First-principles data

When CdAlAsTe (R3m) (on the lattice of CdAlSbTe) is calculated with PBEsol, the bulk modulus B is 29 GPa.

In experiments on KCN (cubic, Fm-3m), the bulk modulus is 14.3 GPa (single crystal, 298 K, derived from single-crystal elastic constants). When antiferroelectric potassium cyanide is calculated with PBEsol, the bulk modulus B is 17 GPa.

When Ti2Cu3Ru (Cmmm) is calculated with PBEsol, the bulk modulus B is 169 GPa.

When CdS (P63mc) is measured, the bulk modulus is 62 GPa. We ran r2SCAN on cubic cadmium sulphide (F-43m, #216) and found that its bulk modulus B is 61 GPa.

We ran MACE-MPA-0 (machine-learned potential) on lanthanum chromate(V) (C2/c, #15) and found that its bulk modulus B is 119 GPa.

Experiment gives unstrained GaP (F-43m) a bulk modulus of 88.8 GPa (single crystal, 300 K, from single-crystal elastic constants). We ran r2SCAN on gallium(III) phosphide (Pa-3, #205) (on the lattice of GaAs) and found that its bulk modulus B is 45 GPa.

When Nb4Cu (Fmmm, #69) is calculated with MACE-MPA-0 (machine-learned potential), the bulk modulus B is 161 GPa.

We ran MACE-MPA-0 (machine-learned potential) on MnRu8Pt2Pd (Amm2, #38) (remark: not the ground state) and found that its bulk modulus B is 274 GPa.

We ran WC on PdAuBi2 (P-3m1, #164) (at 2 GPa) and found that its bulk modulus B is 103 GPa.

When Sr2RhH5 (I4mm) is calculated with r2SCAN, the bulk modulus B is 45 GPa.

We ran MACE-MPA-0 (machine-learned potential) on NiTi2S4 (C2/m, #12) and found that its bulk modulus B is 92 GPa.

We ran PET-OMAD-S (machine-learned potential) on ScHfAs (P4/nmm, #129) (on the lattice of ScHfSb) and found that its bulk modulus B is 57 GPa.